DFT results

Within r2SCAN+D3(BJ), Ag2TeBr6 [R-3] (R3 order with 33% unlike pairs) is found to have a theoretical Eg of 0.00 eV.
orthorhombic intermetallic Hf2Pt2GaBi [No. 31] was studied in HSE06, where its theoretical Eg equals 1.17 eV.
orthorhombic intermetallic Pt2Ag [No. 65] was studied in MN12-L, where its theoretical Eg equals 0.00 eV.
orthorhombic intermetallic Cd2LaRh [No. 63] (uniaxially strained by +3% along [010]) was studied in optB86b-vdW, where its theoretical Eg equals 0.00 eV.
Si7Ge2Sn5 [R3m] was studied in HSE06, where its theoretical Eg equals 0.39 eV.
Within PBE0, orthorhombic B3N2P [No. 42] (pressure: 3 GPa) is found to have a theoretical Eg of 1.57 eV.
Within MS2, monoclinic ordered WS0.75Se1.25 [No. 6] (under biaxial strain of +0.8% in the (001) plane) is found to have a theoretical Eg of 0.97 eV.
hexagonal ZnCN2 [No. 194] was studied in HSE06, where its theoretical Eg equals 3.20 eV. In experiments on ZnCN2 (I-42d), the band gap is 4.32 eV (indirect gap).